Simulation summary

PET-OMat-S (machine-learned potential) run on CaAgSn3 (I4mm) finished: c11 = 37.95 GPa, c12 = 58.51 GPa, c13 = 40.11 GPa, c33 = 58.28 GPa, c44 = 0.39 GPa
LDA run on hexagonal diamond Si, biaxially strained by +2% in the (11-20) plane finished: strain energy = 10.39 meV per atom, mean in-plane stress σ∥ (positive = tensile) = 4.170 GPa
PBEsol run on InAlPAs (Pmc2_1) (remark: without LO-TO splitting) finished: highest-frequency Γ mode without LO–TO splitting = 402 1/cm
HSE06+D3 run on SiCl4 (I-42m) finished: lowest zone-centre optic mode frequency (negative when imaginary) = 43.82 1/cm
r2SCAN+D4 run on BaAsO3 (R3m) finished: formation enthalpy = -2.03 eV per atom
PET-OMat-S (machine-learned potential) run on MgHg2ZnTe2S2 (Fmm2) finished: volume = 28.9 Å3/atom
r²SCAN run on MgLa2Y (P4mm), biaxially strained by -0.8% in the (001) plane (remark: without LO-TO splitting) finished: highest-frequency Γ mode without LO–TO splitting = 204 1/cm
PBEsol run on Ta4SnC2As (P-6m2) finished: intrinsic resistivity at 300 K = 23.2 micro-ohm cm
r²SCAN run on La3O2S (P-3m1), in the La3N2S lattice finished: electronic density of states near the Fermi level (within about 0.2 eV) = 0.436 states/eV per atom, isotropically averaged Drude plasma energy = 3.861 eV, basal-plane Drude plasma energy ħω_p = 3.455 eV, intraband plasma energy for polarisation parallel to the c axis = 4.565 eV, direction-averaged resistivity scaling figure of merit (ρ0λ) = 18.51 10⁻¹⁶ Ω m², in-plane ρλ product = 21.54 10⁻¹⁶ Ω m²
mBEEF run on Mg4LaSi3 (P4/mmm) finished: volume = 21.0 Å3/atom
r2SCAN+D3(BJ)-ATM run on ZnHg4SSeTe3 (Cm) finished: theoretical Eg = 0.00 eV
PBEsol+DMFT run on Mg2MnI6 (C2/m), on the lattice of Mg2CaI6 finished: largest paramagnetic-state d-shell local moment at long times = 4.880 μ_B, maximum equal-time d-shell moment = 4.892 μ_B
r²SCAN run on CsI2 (C2/m), +2% biaxial strain in the (100) plane finished: theoretical lowest direct band-gap energy E_dir = 1.936 eV
r²SCAN run on CsCaCO3F (P-6m2) finished: lowest zone-centre optic mode frequency (negative when imaginary) = -100.3 1/cm, orientationally averaged electronic relative permittivity εr,∞ = 2.528, static refractive index n(0) averaged over directions = 1.590, Δn (ne − no) = -0.107
GFN1-xTB (tight binding) run on omega-Ti (remark: without LO-TO splitting) finished: highest-frequency Γ mode without LO–TO splitting = 281 1/cm
LDA run on ordered In0.4Al0.6P (I-4m2) (remark: without LO-TO splitting) finished: highest-frequency Γ mode without LO–TO splitting = 450 1/cm
HSE12s run on rock-salt SnSe (Fm-3m), -1.2% uniaxial strain along [110] finished: volume = 26.8 Å3/atom [expt.: unstrained SnSe (Fm-3m): volume = 27.27 Å³/atom (diffraction)]
r²SCAN run on Ba2LaTaO6 (R-3), -1% biaxial strain in the (0001) plane finished: lowest zone-centre optic mode frequency (negative when imaginary) = -35.26 1/cm, orientationally averaged electronic relative permittivity εr,∞ = 4.314, static refractive index n(0) averaged over directions = 2.077, Δn (ne − no) = -0.023
r²SCAN run on Cd3ZnHgSe4Te (Cm) finished: theoretical Eg = 0.67 eV
r²SCAN run on CaBiAlO4 (C2/m) finished: formation enthalpy = -2.45 eV per atom
PBEsol run on NbRhAu (I4mm) (remark: doubtful: the cell is unstable against strain in DFT) finished: c11 = 246.6 GPa, c12 = 262.7 GPa, c13 = 155.4 GPa, c33 = 334.1 GPa, c44 = 77.77 GPa
PBEsol run on ordered WSe1.5Te0.5 (P-6m2) (remark: doubtful) finished: effective mass of electrons = 0.47 m_0
MS2 run on MoV2B6 (P6/mmm) (remark: doubtful: it includes the strain energy of another functional's geometry) finished: formation enthalpy = -0.54 eV per atom
MACE-MPA-0 (machine-learned potential) run on Ca3Zn2P4 (C2/m) finished: compression modulus = 59 GPa